First-principles data

According to PBEsol, AgInLi2 (F-43m) has a lattice constant a of 6.458 Å, a density of 5.835 g/cm³ and a mean distance to the nearest neighbour of 2.796 Å. Experiment gives AgInLi2 (F-43m) a = 6.58 Å (X-ray powder diffraction).

At the PBEsol level, AlGaInN3 (P3m1) ((0001) in-plane biaxial strain of -1.6%) shows a lattice constant a of 3.207 Å, a lattice constant c of 8.125 Å, a density of 5.818 g/cm³, a mean distance to the nearest neighbour of 1.933 Å, a shortest distance from In to its first shell of neighbours of 2.070 Å and a longest distance from In to its first shell of neighbours of 2.166 Å.

At the PBEsol level, ZrTa2C3 (Immm) shows a lattice constant a of 3.185 Å, a lattice constant b of 4.515 Å, a lattice constant c of 9.573 Å, a density of 11.80 g/cm³ and a mean distance to the nearest neighbour of 2.233 Å.

At the PBEsol level, GaN ((11-20) in-plane biaxial strain of +0.8%) shows a lattice constant a of 3.198 Å, a lattice constant c of 5.227 Å, a density of 6.046 g/cm³, a mean distance to the nearest neighbour of 1.951 Å, a shortest distance from N to its first shell of neighbours of 1.951 Å and a longest distance from N to its first shell of neighbours of 1.963 Å. In experiments on unstrained GaN (hexagonal, P63mc), a = 3.18, c = 5.17 Å (300 K). In experiments on unstrained GaN (wurtzite, P63mc), the density is 6.09 g/cm³ (300 K).

At the PBEsol level, ZnO (F-43m) (-3% biaxial strain in the (111) plane) shows a lattice constant a of 4.503 Å, a density of 5.933 g/cm³, a mean distance to the nearest neighbour of 1.948 Å, a shortest distance from O to its first shell of neighbours of 1.948 Å, a longest distance from O to its first shell of neighbours of 1.953 Å and a strain normal to the (111) plane of 2.750 %. As measured, unstrained ZnO (zinc-blende, F-43m) has a = 4.47 Å. As measured, unstrained ZnO (zincite, P63mc) has a density of 5.61 g/cm³.

According to PBEsol, AlAs has a lattice constant a of 5.674 Å, a density of 3.706 g/cm³, a mean distance to the nearest neighbour of 2.457 Å, a shortest distance from As to its first shell of neighbours of 2.457 Å and a longest distance from As to its first shell of neighbours of 2.457 Å. Measurements on it find a = 5.66 Å (zincblende, 291 K) and a density of 3.79 g/cm³ (298 K).

According to PBEsol, rock-salt AsLa (Fm-3m) has a lattice constant a of 6.110 Å, a density of 6.227 g/cm³, a mean distance to the nearest neighbour of 3.055 Å and a mean distance from As to its 6 nearest neighbours of 3.055 Å. Experimentally, AsLa (Fm-3m) has a = 6.14 Å (rock salt).

According to PBEsol, Ti2InC (P63/mmc) (at 10 GPa) has a lattice constant a of 3.048 Å, a lattice constant c of 13.71 Å, a density of 6.704 g/cm³, a mean distance to the nearest neighbour of 2.286 Å, a shortest distance from In to its first shell of neighbours of 2.915 Å and a longest distance from In to its first shell of neighbours of 3.048 Å. As measured, Ti2InC (211 MAX phase, hexagonal, P63/mmc) at ambient pressure has a = 3.133, c = 14.1 Å (powder, 300 K, synchrotron XRD). As measured, Ti2InC (P63/mmc) at ambient pressure has a density of 6.2 g/cm³ (theoretical density from lattice parameters).

At the PBEsol level, AsGa4P3 (P-4m2) shows a lattice constant a of 3.884 Å, a lattice constant c of 10.98 Å, a density of 4.481 g/cm³ and a mean distance to the nearest neighbour of 2.370 Å.

According to PBEsol, NaTl-type LiZn (Fd-3m) has a lattice constant a of 6.059 Å, a density of 4.319 g/cm³ and a mean distance to the nearest neighbour of 2.624 Å. As measured, it has a = 6.21 Å (NaTl type).

According to PBEsol, hawleyite (CdS) has a lattice constant a of 5.835 Å, a density of 4.831 g/cm³, a mean distance to the nearest neighbour of 2.526 Å and a shortest distance from Cd to another atom of 2.526 Å. Experiment gives it a = 5.81 Å (cubic) and a density of 4.82 g/cm³ (cubic).

According to PBEsol, half-Heusler TiNiSn (F-43m) has a lattice constant a of 5.868 Å, a density of 7.403 g/cm³, a mean distance to the nearest neighbour of 2.541 Å and a mean distance from Ti to its 4 nearest neighbours of 2.541 Å. In experiments on it, a = 5.93 Å (half-Heusler, MgAgAs type) and the density is 7.14 g/cm³ (AgAsMg type, powder, X-ray density).

At the PBEsol level, Al2AsP (P3m1) shows a lattice constant a of 3.931 Å, a lattice constant c of 6.461 Å, a density of 3.069 g/cm³, a mean distance to the nearest neighbour of 2.394 Å, a shortest distance from P to its first shell of neighbours of 2.377 Å and a longest distance from P to its first shell of neighbours of 2.391 Å.

At the PBEsol level, Li (Im-3m) shows a lattice constant a of 3.435 Å, a density of 0.569 g/cm³, a mean distance to the nearest neighbour of 2.974 Å and a mean distance from Li to its 8 nearest neighbours of 2.974 Å. In the lab, Li (Im-3m) shows a = 3.51 Å (298 K) and a density of 0.534 g/cm³ (bc cubic, 293 K).

According to PBEsol, zinc-blende AlP (F-43m) has a lattice constant a of 5.476 Å, a density of 2.344 g/cm³, a mean distance to the nearest neighbour of 2.371 Å and a mean distance from P to its 4 nearest neighbours of 2.371 Å. Experiment gives AlP (F-43m) a = 5.46 Å (cubic) and a density of 2.4 g/cm³ (cubic, 300 K).

At the PBEsol level, rock-salt NZr shows a lattice constant a of 4.552 Å, a density of 7.410 g/cm³, a mean distance to the nearest neighbour of 2.276 Å, a shortest distance from Zr to its first shell of neighbours of 2.276 Å and a longest distance from Zr to its first shell of neighbours of 2.276 Å. When it is measured, a = 4.61 Å (rock salt) and the density is 7.4 g/cm³.

According to r2SCAN, α-GeTe (R3m) has a lattice constant a of 4.187 Å, a lattice constant c of 11.02 Å, a density of 5.964 g/cm³, a mean distance to the nearest neighbour of 2.816 Å, a shortest distance from Ge to its first shell of neighbours of 2.816 Å and a longest distance from Ge to its first shell of neighbours of 3.287 Å. In the lab, it shows a = 4.17, c = 10.71 Å (rhombohedral) and a density of 6.14 g/cm³.

At the PBEsol level, NiSi3P4 (I-42m) (-1.5% biaxial strain in the (001) plane) shows a lattice constant a of 5.085 Å, a lattice constant c of 10.50 Å, a density of 3.263 g/cm³, a mean distance to the nearest neighbour of 2.180 Å, a shortest distance from Si to its first shell of neighbours of 2.244 Å and a longest distance from Si to its first shell of neighbours of 2.267 Å. When unstrained NiSi3P4 (I-42m) is measured, a = 5.16, c = 10.35 Å (diffraction).

According to PBEsol, InP has a lattice constant a of 5.878 Å, a density of 4.769 g/cm³, a mean distance to the nearest neighbour of 2.545 Å and a mean distance from In to its 4 nearest neighbours of 2.545 Å. Experimentally, it has a = 5.869 Å (zincblende, table headed low temperature) and a density of 4.79 g/cm³ (300 K).

According to r2SCAN, HfN3NbTi (I4mm) has a lattice constant a of 3.106 Å, a lattice constant c of 13.36 Å, a density of 9.310 g/cm³ and a mean distance to the nearest neighbour of 2.142 Å.

According to PBEsol, GeSiC2 (R3m) has a lattice constant a of 3.147 Å, a lattice constant c of 16.15 Å, a density of 4.486 g/cm³, a mean distance to the nearest neighbour of 1.764 Å, a shortest distance from Si to its first shell of neighbours of 1.928 Å and a longest distance from Si to its first shell of neighbours of 1.928 Å.

At the PBEsol level, half-Heusler TiNiGe (F-43m) (at 3 GPa) shows a lattice constant a of 5.558 Å, a density of 6.931 g/cm³, a mean distance to the nearest neighbour of 2.407 Å, a shortest distance from Ge to its first shell of neighbours of 2.407 Å, a longest distance from Ge to its first shell of neighbours of 2.407 Å and a change in volume of -1.774 %. When TiNiGe (NiTiSi type, Pnma) at ambient pressure is measured, the density is 7.11 g/cm³ (293 K, X-ray density, X-ray diffraction).

At the PBEsol level, C49 Si2Ti (Cmcm) shows a lattice constant a of 3.517 Å, a lattice constant b of 13.35 Å, a lattice constant c of 3.556 Å, a density of 4.139 g/cm³ and a mean distance to the nearest neighbour of 2.486 Å. Measurements on it find a density of 3.9 g/cm³ (C49). Measurements on Si2Ti (Cmcm) find a = 3.55, b = 13.49, c = 3.55 Å (film, X-ray diffraction, on the paper's own axes).

According to PBEsol, N2SiZn (R-3m) has a lattice constant a of 2.818 Å, a lattice constant c of 14.88 Å, a density of 5.912 g/cm³, a mean distance to the nearest neighbour of 1.984 Å, a shortest distance from N to its first shell of neighbours of 1.915 Å and a longest distance from N to its first shell of neighbours of 1.915 Å.